Task: estimate the r²SCAN+D3(BJ) result for orthorhombic W2MoSi6 (C222).
Answer: volume 13.1 Å³ per atom

Task: estimate the PBE+D3 result for Al7InP2As2Sb4 (Cm).
Answer: volume 26.2 Å³ per atom

Q: What does PBEsol give for Ruddlesden-Popper Ba2SnO4 (I4/mmm)?
A: The volume is 16.4 Å³ per atom.
When it is measured, the volume is 16.17 Å³/atom (diffraction).

Q: What does PET-OMat-S (machine-learned potential) give for cubic Sc3InN4 (Pm-3m)?
A: The volume is 11.9 Å³ per atom.

Q: What does PBE give for monoclinic Au2Ni3Sn2 (C2/m)?
A: The volume is 17.5 Å³ per atom.

Q: What does PBEsol give for hcp Sc (P63/mmc)?
A: The volume is 23.6 Å³ per atom.
When it is measured, the volume is 24.81 Å³/atom (diffraction).

Q: What does PBE give for monoclinic Cs4BiNbBr4Cl8 (C2/m)?
A: The volume is 39.0 Å³ per atom.

Q: What does MACE-MPA-0 (machine-learned potential) give for K2NiF4-type Ba2RuO4?
A: The volume is 15.9 Å³ per atom.

Task: estimate the r²SCAN+D3(BJ)-ATM result for tetragonal Ba2ZrTiO6 (P4/mmm).
Answer: volume 13.7 Å³ per atom

Q: What does PBE give for monoclinic GaScO3 (C2/m)?
A: The volume is 12.2 Å³ per atom.

Q: What does r²SCAN give for orthorhombic VW2NbO8 (Pmmm) (remark: doubtful)?
A: The volume is 11.0 Å³ per atom.

Task: estimate the SevenNet-0 (machine-learned potential) result for tetragonal Hf2Si (dihafnium silicide) (I4/mcm).
Answer: volume 18.8 Å³ per atom

Task: estimate the r²SCAN result for rhombohedral NaLuS2 (sodium lutetium sulfide) (R-3m).
Answer: volume 21.6 Å³ per atom
In the lab, it shows a volume of 21.69 Å³/atom (300 K, diffraction).

Task: estimate the GFN1-xTB (tight binding) result for cubic Ge7C (P-43m).
Answer: volume 21.3 Å³ per atom

Q: What does r²SCAN give for NiCoB2 (P21/m)?
A: The volume is 7.8 Å³ per atom.

Task: estimate the PBE result for InSc2AlO6 (R3).
Answer: volume 11.4 Å³ per atom

Q: What does PBE give for cubic antiperovskite Sr3PbO?
A: The volume is 28.1 Å³ per atom.
When Sr3PbO (Pm-3m) is measured, the volume is 27.32 Å³/atom (diffraction).

Task: estimate the PET-OMAD-S (machine-learned potential) result for monoclinic Cu2Se3S (Pm).
Answer: volume 18.1 Å³ per atom

Q: What does Stillinger-Weber (force field) give for trigonal Cd2SSe (P3m1)?
A: The volume is 26.2 Å³ per atom.

Q: What does optB88-vdW give for bcc rubidium?
A: The volume is 71.4 Å³ per atom.
In the lab, it shows a volume of 88.23 Å³/atom (77 K, diffraction).

Task: estimate the PET-MAD-S 1.6 (machine-learned potential) result for monoclinic Sn2Si4C5Ge (Pm).
Answer: volume 13.6 Å³ per atom

Task: estimate the PET-OMAD-S (machine-learned potential) result for rhombohedral In4GaAs4Sb (R3m).
Answer: volume 28.3 Å³ per atom

Task: estimate the PBEsol result for tetragonal LaPd2Ge2 (I4/mmm).
Answer: volume 19.0 Å³ per atom

Task: estimate the SevenNet-0 (machine-learned potential) result for tetragonal Na2TaNbO6 (P4/mmm).
Answer: volume 12.8 Å³ per atom

Task: estimate the PET-OMat-S (machine-learned potential) result for RhCuAl4 (I422).
Answer: volume 15.4 Å³ per atom

Q: What does MACE-MPA-0 (machine-learned potential) give for monoclinic Y2TaNbO8 (C2)?
A: The volume is 12.8 Å³ per atom.

Q: What does PBEsol give for orthorhombic Ga3PAs2 (Imm2)?
A: The volume is 21.8 Å³ per atom.

Q: What does MACE-MPA-0 (machine-learned potential) give for trigonal CdMnTe2 (P3m1) (remark: not the ground state)?
A: The volume is 35.0 Å³ per atom.

Q: What does PBE+D3(BJ) give for orthorhombic MoSeTe (Pmn21)?
A: The volume is 21.9 Å³ per atom.

Task: estimate the PBE+D3(BJ) result for triclinic CdZnBr4 (P-1).
Answer: volume 27.1 Å³ per atom

Q: What does PW91 give for tetragonal BaSrTi2O6 (BST50) (I4mm)?
A: The volume is 12.8 Å³ per atom.

Task: estimate the PBEsol result for orthorhombic Hf2TiC3 (Immm).
Answer: volume 11.5 Å³ per atom